With r2SCAN+D3(BJ), we obtain for C₃F₃BrN₂S₃ (P2₁/m, No. 11) a mean electron effective mass of 3.53 electron masses.

Calculations on ZrHf₂S₅Se (P3m1, No. 156) with DFT (LDA) (remark: doubtful: the gap is so narrow that the bands may be inverted) yield a mean electron effective mass of 0.51 electron masses.

Calculations on Cr₂VScO₆ (R3, No. 146) with DFT-HSE06 (remark: not the ground state) yield an onset of strong absorption (10 per μm) of 3.659 eV, a reflectance at 589 nm of 15.23 %, a refractive index at 589 nm of 2.280, an extinction coefficient at 589 nm of 0.000, a refractive index at 193 nm of 2.517 and an extinction coefficient at 193 nm of 0.328.

With GLLB-SC, we obtain for CdH12TeO9 (R3) (at 4.5 GPa) a calculated smallest direct gap of 7.190 eV.

With DFT-PBEsol, we obtain for ZnHg₂Sb₂ (P3m1, No. 156) a density of states within about 0.2 eV of the Fermi level of 0.395 states/eV per atom, a shear modulus (Hill average) of 11.33 GPa, a Young's modulus (Hill average) of 31.76 GPa, an elastic constant C11 of 65.77 GPa, an elastic constant C12 of 53.21 GPa and an elastic constant C13 of 41.54 GPa.

Calculations on PdS₂Br₆ (P-1, No. 2) (under 2 GPa pressure) with DFT-HSE06 yield a calculated band gap of 1.78 eV.

Calculations on Fe5Pt4Ni (P4/mmm) with PET-OMat-S (machine-learned potential) yield a shear modulus (Hill average) of 84.61 GPa, a Young's modulus (Hill average) of 215.2 GPa, an elastic constant C11 of 292.6 GPa, an elastic constant C12 of 31.46 GPa, an elastic constant C13 of 128.0 GPa and an elastic constant C33 of 267.9 GPa.

With vdW-DF2, we obtain for CoRuMo (P6₃/mmc, No. 194) (+1.5% uniaxial deformation along [1-100]) a density of states within about 0.2 eV of the Fermi level of 0.834 states/eV per atom, an energy relative to the unstrained cell of 2.843 meV/atom and a uniaxial stress, positive in tension of 4.430 GPa.

Calculations on Pt₂TiSSe₅ (Cm, No. 8) with r2SCAN+D3(BJ) yield a volume of 21.3 Å³ per atom.

Calculations on beta-tin monosulfide (+0.8% uniaxial deformation along [010]) with DFT-HSE06 yield a calculated band gap of 0.58 eV. Experiment gives unstrained SnS (Pnma) a band gap of 1.01 eV (powder, diffuse reflectance spectroscopy).

With DFT-r2SCAN, we obtain for PtAg6 (I4/mmm) a density of states within about 0.2 eV of the Fermi level of 0.283 states/eV per atom.

With DFT-PBEsol, we obtain for BiCu₂SbS₂F₄ (Amm2, No. 38) an onset of strong absorption (10 per μm) of 2.405 eV, a reflectance at 589 nm of 27.65 %, a refractive index at 589 nm of 3.214, an extinction coefficient at 589 nm of 0.107, a refractive index at 193 nm of 1.982 and an extinction coefficient at 193 nm of 1.855.

Calculations on Ga₄Ni₅Mn (P4/mmm, No. 123) (under 5 GPa pressure) with DFT-PBEsol yield a volume of 11.6 Å³ per atom.

With DFT (LDA), we obtain for Pt₃HfSi₄ (Pm, No. 6) (using the HfNi₃Si₄ cell parameters) a density of states within about 0.2 eV of the Fermi level of 0.270 states/eV per atom.

Calculations on In₂Li₃ (R-3m, No. 166) (+0.5% biaxial strain parallel to (0001)) with DFT-r2SCAN yield a calculated band gap of 0.00 eV.

With DFT-PBEsol, we obtain for GaNiAgSc (P-6m2, No. 187) a formation energy of -0.43 eV per atom.

Calculations on C₅H₈Te₃ (C2/c, No. 15) (under 2 GPa pressure) with HSE06+D3 yield a mean electron effective mass of 0.72 electron masses.

Calculations on Mn₄ScLuC₄ (F222, No. 22) (+2.4% biaxial strain parallel to (001)) with DFT-r2SCAN yield a longest distance from C to its first shell of neighbours of 2.035 Å and a strain normal to the (001) plane of -2.388 %.

With DFT-PBEsol, we obtain for CdPd₄O₈ (R-3m, No. 166) a calculated band gap of 0.00 eV.

With DFT-PBEsol, we obtain for MgPb₃S₄ (Pmm2, No. 25) a formation energy of -0.71 eV per atom.

With PBEsol+D3(BJ), we obtain for Zn₃PbS₂Se₂ (Cmm2, No. 35) (remark: doubtful: it relaxed to a cell whose proportions differ from the given one's by over 8%) a transverse speed of sound in a polycrystal of 1.703 km/s and an elastic Debye temperature of 203.5 K.

With optB88-vdW, we obtain for In₅AsSb₄ (R3m, No. 160) a volume of 35.2 Å³ per atom.

Calculations on RuZrSi (Pnma, No. 62) (+1.2% uniaxial deformation along [001]) with DFT-PBEsol yield a calculated band gap of 0.00 eV. Measurements on unstrained RuZrSi (Fe2P type, P-62m) find a band gap of 0 eV (a metal, no gap).

Calculations on CuUP₂ (I4/mmm, No. 139) with HISS yield a net magnetic moment of 0.49 μB per atom. In the lab, CuUP2 (I4/mmm) shows a saturation moment per atom of 0.245 μB (single crystal, magnetisation).

Calculations on Ti₂W₂Se₃Te₅ (P3m1, No. 156) with rev-vdW-DF2 yield a density of states within about 0.4 eV of the Fermi level of 0.442 states/eV per atom.

Calculations on RuTiZrPb₃O₉ (Amm2, No. 38) (-1.2% biaxial strain parallel to (100)) with DFT-r2SCAN yield a calculated band gap of 0.00 eV.

With DFT-r2SCAN, we obtain for cubic double perovskite barium zinc tungstate a mean electron effective mass of 1.52 electron masses.

Calculations on SnCa₆SiO₂ (P4/mmm, No. 123) (+2.4% biaxial strain parallel to (110)) with SevenNet-l3i5 (machine-learned potential) yield a volume of 22.6 Å³ per atom.

Calculations on C₁₀H₄N₂S₂ (P2₁/c, No. 14) (+3% biaxial strain parallel to (010)) with rVV10 yield a mean electron effective mass of 2.42 electron masses.

Calculations on PdNiInBi (P4mm) with rMS-RPBEl yield a density of states within about 0.2 eV of the Fermi level of 0.426 states/eV per atom and a mean Fermi velocity of 5.621 10⁵ m/s.

Calculations on Sn₄Co₆Pd (P3m1, No. 156) with DFT-r2SCAN yield a calculated band gap of 0.00 eV.

Calculations on PbFBr (Cmcm, No. 63) (starting from the Cmcm structure) with DFT-HSE06 (remark: doubtful: it includes the strain energy of another functional's geometry) yield a formation energy of -1.72 eV per atom.